Calculated properties

hexagonal YAuSi (space group P6_3mc) by PBEsol → cell volume per atom 19.9 Å³/atom [observed: volume 20.03 Å³/atom (diffraction)]
Cu2InS3 (space group Cc), (110) surface by r2SCAN+rVV10 → surface energy per unit area 0.72 J/m2